Calculated properties

r2SCAN meta-GGA gives the calcium palladium selenide CaPd₃Se₄ [Pm3̄n] an average volume per atom of 21.4 Å3/atom.
r2SCAN meta-GGA gives MnFeRh2 [Fm-3m] a calculated bandgap of 0.00 eV.
G0W0 from r2SCAN, with the vacuum from r2SCAN predicts that the (01-12) surface of MgCN2 [R-3m] has an IP (G0W0, most stable surface) of 7.20 eV and a G0W0 electron affinity of the most stable surface of 0.45 eV.
r2SCAN meta-GGA gives MoTmO₄Br(001) surface [C2/m] (on: cation) a CO adsorption energy at a metal or metalloid cation site of -0.48 eV, a H₂O adsorption energy at a metal or metalloid cation site of -1.03 eV and a ΔΔE_ads(CO − H₂O) at a metal/metalloid ion site of 0.55 eV.
G0W0 from r2SCAN (with r2SCAN's spin-orbit coupling added) predicts that the cesium aluminum antimonide Cs₆AlSb₃ [P2₁/m] has a calculated lowest direct G₀W₀ quasiparticle gap including SOC of 1.74 eV and a calculated difference between the direct and fundamental band gaps (G0W0+SOC) of 0.15 eV.
r2SCAN+rVV10 predicts that Ca₂P₂O₇ [C2/c] has a shear modulus of 42 GPa and an elastic modulus of 108 GPa.
r2SCAN meta-GGA predicts that Cu₅LiNa₄O₆F₂ [P2₁/m] has a ρ of 4.27 g/cm3, an E_hull (compound itself excluded from the hull) of 45 meV/atom, an E_coh of 3.91 eV per atom and a total DOS at the Fermi energy of 0.14 per eV per atom.
Measurements on SiB3 (Imma) find a band gap of 2.0 eV (diffuse reflectance). SCAN gives β-SiB₃ a calculated min. direct gap of 1.66 eV.
r2SCAN meta-GGA gives the rubidium rhodium copper phosphide Rb₂Rh₂Cu₄P₅ [I4/mmm] an average volume per atom of 19.2 Å3/atom.
r2SCAN+rVV10 predicts that the (0001) face of Pt-Ga compound Pt₂Ga₃ [R3̄m] has a workfunction of 4.59 eV.
HSE06 hybrid DFT predicts that GdNaCs₂H₄F₂ [I4/mmm] has a calculated bandgap of 3.41 eV.
r2SCAN meta-GGA gives rutile GeO₂ [P4₂/mnm] a donor level depth E_C − E_D (hydrogenic model) of 26.7 meV, a donor Bohr radius of 21.0 Å and an effective static dielectric constant seen by a point charge of 12.8.
an optimally tuned hybrid (PBE-based, with a spin-orbit correction) predicts that the rubidium oxide Rb₂O₂ [Immm] has an offset of the lowest direct gap above the band gap, calculated with the optimally tuned hybrid of 0.08 eV.
r2SCAN+U predicts that Ni6In2O9 [R-3] has a ρ of 6.80 g/cm3 and an E_hull (compound itself excluded from the hull) of 72 meV/atom.
r2SCAN+rVV10 gives the (150) face of vanadium molybdenum oxide V₂MoO₈ [Cmm2] a γ_surf of 0.53 J m-2.
r2SCAN meta-GGA predicts that the (101) face of Fe-Os-Al compound FeOsAl₄ [I4₁/amd] (treated as non-magnetic) (remark: may be polar) has a γ_surf of 2.39 J m-2.
r2SCAN meta-GGA predicts that Ti₃Sc₂B₂C₄ [P6₃/mmc] has an average volume per atom of 10.6 Å3/atom.
HSE06 hybrid DFT predicts that Mg3ZnO4 [I4/mmm] has a calculated min. direct gap of 5.54 eV.
r2SCAN+rVV10 predicts that the terbium platinum iodide Tb₆PtI₁₀ [P1̄] has a formation enthalpy of -1.52 eV per atom.
In experiments on AgTlCs2Cl6 (Fm-3m), the band gap is 2.0 eV. HSE06 hybrid DFT gives cubic AgTlCs₂Cl₆ a calculated min. direct gap of 0.66 eV and a bandgap calculated with spin–orbit coupling (SOC) of 0.66 eV.
HSE06 hybrid DFT predicts that Ga₆Ba₄As₁₂Te [I4̄3m] has a calculated bandgap of 0.58 eV.
G0W0 from r2SCAN predicts that the strontium carbide Sr₂C₃ [C2/m] (start: r²SCAN) has a minimum direct band gap E_g (G0W0 on r2SCAN) of 2.01 eV and an energy of the minimum direct gap above E_g in r²SCAN-based G₀W₀ of 0.08 eV.
r2SCAN+D4 predicts that Ta₄AsSe₈ [R3m] (treated as non-magnetic) has a ρ of 6.94 g/cm3 and a total DOS at the Fermi energy of 0.865 per eV per atom.
HSE06 hybrid DFT gives the bismuth copper bromide BiCuBr₄ [P4₁22] a calculated min. direct gap of 2.74 eV and a bandgap calculated with spin–orbit coupling (SOC) of 2.18 eV.